Within r²SCAN shifted to the HSE06 gap, KAmNb₄O₁₂ in Amm2 is found to have a refractive index at 589 nm (along a) of 2.25, a refractive index at 589 nm (along b) of 2.20 and a refractive index at 589 nm (along c) of 2.18.
Within r²SCAN shifted to the HSE06 gap, Cs2In4O7 in P-31m is found to have a refractive index at 589 nm (across c) of 2.04 and a refractive index at 589 nm (along c) of 2.00.
CsCdFe₂Cl₈ in P1̄ was studied in r²SCAN+U+rVV10 shifted to the HSE06 gap, where its refractive index at 589 nm (at 4° from c) equals 1.88, its refractive index at 589 nm (nearly perpendicular to the bc plane) equals 1.88 and its refractive index at 589 nm (perpendicular to the ac plane) equals 1.91.
Within r²SCAN+rVV10 shifted to the HSE06 gap, Fr₂FeS₂ in Ibam is found to have a refractive index at 589 nm (along a) of 2.09, a refractive index at 589 nm (along b) of 2.08 and a refractive index at 589 nm (along c) of 2.72.
Ag3BiF6 in P21/c was studied in r²SCAN shifted to the HSE06 gap, where its refractive index at 589 nm (at 8° from c) equals 1.80, its refractive index at 589 nm (along b) equals 1.82 and its refractive index at 589 nm (nearly perpendicular to the bc plane) equals 1.83.
Within r²SCAN+U shifted to the HSE06 gap, K2CoP4O12 in Cc is found to have a refractive index at 589 nm (nearly perpendicular to the bc plane) of 1.57, a refractive index at 589 nm (at 6° from c) of 1.59 and a refractive index at 589 nm (along b) of 1.59.
Within r²SCAN+rVV10 shifted to the HSE06 gap, C14H10N4 in P-1 is found to have a refractive index at 589 nm (at 28° from b) of 1.60, a refractive index at 589 nm (at 29° from a) of 1.96 and a refractive index at 589 nm (at 37° from c) of 2.29.
SrPb₂Br₆ in R3̄m was studied in r²SCAN+rVV10 shifted to the HSE06 gap, where its refractive index at 589 nm (across c) equals 2.16 and its refractive index at 589 nm (along c) equals 2.06.
Within r²SCAN shifted to the HSE06 gap, La2Mo3O12 in C2/c is found to have a refractive index at 589 nm (along b) of 2.06, a refractive index at 589 nm (nearly perpendicular to the ab plane) of 2.11 and a refractive index at 589 nm (at 4° from a) of 2.11.
C₇H₈ClNO₃S in Cc was studied in r²SCAN+rVV10 shifted to the HSE06 gap, where its refractive index at 589 nm (perpendicular to the ab plane) equals 1.64, its refractive index at 589 nm (along a) equals 1.84 and its refractive index at 589 nm (along b) equals 1.90.
Within r²SCAN+U shifted to the HSE06 gap, NiV5(PO4)6 in P1 is found to have a refractive index at 589 nm (at 29° from c) of 1.71, a refractive index at 589 nm (at 55° from a) of 2.05 and a refractive index at 589 nm (at 51° from b) of 2.10.
Within r²SCAN+rVV10 shifted to the HSE06 gap, RbHgPuS3 in Cmcm is found to have a refractive index at 589 nm (along a) of 2.67, a refractive index at 589 nm (along b) of 2.30 and a refractive index at 589 nm (along c) of 2.72.
Within r²SCAN+rVV10 shifted to the HSE06 gap, C₃H₃IO₂ in Cmce is found to have a refractive index at 589 nm (along a) of 1.64, a refractive index at 589 nm (along b) of 2.09 and a refractive index at 589 nm (along c) of 2.08.
SrNbAsO6 in P312 was studied in r²SCAN shifted to the HSE06 gap, where its refractive index at 589 nm (across c) equals 2.03 and its refractive index at 589 nm (along c) equals 1.88.
BaBiTe₂F in P4/nmm was studied in r²SCAN shifted to the HSE06 gap + spin-orbit coupling, where its refractive index at 589 nm (across c) equals 1.48 and its refractive index at 589 nm (along c) equals 3.29.
Within r²SCAN shifted to the HSE06 gap + spin-orbit coupling, Cs₂PaTeI₅ in I4mm is found to have a refractive index at 589 nm (across c) of 2.31 and a refractive index at 589 nm (along c) of 2.46.
TlAg₂RhF₆ in R3̄ was studied in r²SCAN shifted to the HSE06 gap, where its refractive index at 589 nm (across c) equals 1.88 and its refractive index at 589 nm (along c) equals 1.90.
K₂CaYbSb₂ in P4̄m2 was studied in r²SCAN+rVV10 shifted to the HSE06 gap, where its refractive index at 589 nm (across c) equals 2.63 and its refractive index at 589 nm (along c) equals 2.47.
Gd₂O₂Se in P6₃/mmc was studied in r²SCAN shifted to the HSE06 gap, where its refractive index at 589 nm (across c) equals 2.33 and its refractive index at 589 nm (along c) equals 2.38.
Au₇P₁₀I in P6̄2m was studied in r²SCAN shifted to the HSE06 gap, where its refractive index at 589 nm (across c) equals 4.48 and its refractive index at 589 nm (along c) equals 3.71.
Within r²SCAN+rVV10 shifted to the HSE06 gap, C₁₄H₁₀CuN₂O₈ in P1̄ is found to have a refractive index at 589 nm (at 31° from a) of 1.53, a refractive index at 589 nm (at 11° from c) of 1.85 and a refractive index at 589 nm (at 39° from b) of 2.09.
C₉H₁₁BrN₂O₃ in P1̄ was studied in r²SCAN+rVV10 shifted to the HSE06 gap, where its refractive index at 589 nm (at 28° from b) equals 1.57, its refractive index at 589 nm (at 47° from a) equals 1.80 and its refractive index at 589 nm (at 10° from c) equals 1.92.
Within r²SCAN shifted to the HSE06 gap, Cs₂Tl₃F₅ in C2/m is found to have a refractive index at 589 nm (along a) of 1.86, a refractive index at 589 nm (perpendicular to the ab plane) of 1.89 and a refractive index at 589 nm (along b) of 1.92.
Cu2O(SO4) in C2/m was studied in r²SCAN shifted to the HSE06 gap, where its refractive index at 589 nm (along c) equals 1.84, its refractive index at 589 nm (along b) equals 1.95 and its refractive index at 589 nm (perpendicular to the bc plane) equals 1.98. Experimentally, it has a refractive index of 1.82 (dolerophanite, at 589 nm, middle principal value) and a refractive index of 1.82 (at 589 nm, middle principal value).
Within r²SCAN shifted to the HSE06 gap, NaBa₃Ir₂O₉ in P6₃/mmc is found to have a refractive index at 589 nm (across c) of 2.40 and a refractive index at 589 nm (along c) of 1.84.
Ba₂CaNpS₆ in P2₁/c was studied in r²SCAN+rVV10 shifted to the HSE06 gap, where its refractive index at 589 nm (nearly perpendicular to the ab plane) equals 2.91, its refractive index at 589 nm (along b) equals 3.12 and its refractive index at 589 nm (at 9° from a) equals 3.55.
Within r²SCAN+rVV10 shifted to the HSE06 gap, CeBr₄ in P2/c is found to have a refractive index at 589 nm (at 24° from a) of 2.27, a refractive index at 589 nm (along b) of 2.55 and a refractive index at 589 nm (at 45° from c) of 2.59.
CaCd(OH)2Cl2 in P3m1 was studied in r²SCAN+rVV10 shifted to the HSE06 gap, where its refractive index at 589 nm (across c) equals 1.79 and its refractive index at 589 nm (along c) equals 1.77.
Cd₂TeS in P3m1 was studied in r²SCAN+rVV10 shifted to the HSE06 gap, where its refractive index at 589 nm (across c) equals 2.61 and its refractive index at 589 nm (along c) equals 2.76.
Within r²SCAN+rVV10 shifted to the HSE06 gap, C₁₅H₉F₃O₂ in P2₁ is found to have a refractive index at 589 nm (at 10° from a) of 1.62, a refractive index at 589 nm (along b) of 1.92 and a refractive index at 589 nm (at 14° from c) of 1.93.
C₁₂H₁₁N₃O₅ in P2₁ was studied in r²SCAN+rVV10 shifted to the HSE06 gap, where its refractive index at 589 nm (along b) equals 1.81, its refractive index at 589 nm (at 45° from c) equals 1.88 and its refractive index at 589 nm (at 37° from a) equals 2.01.
C₁₄H₁₃N₃O₃S in P2₁ was studied in r²SCAN+rVV10 shifted to the HSE06 gap, where its refractive index at 589 nm (at 40° from a) equals 1.73, its refractive index at 589 nm (along b) equals 1.82 and its refractive index at 589 nm (at 13° from c) equals 1.94.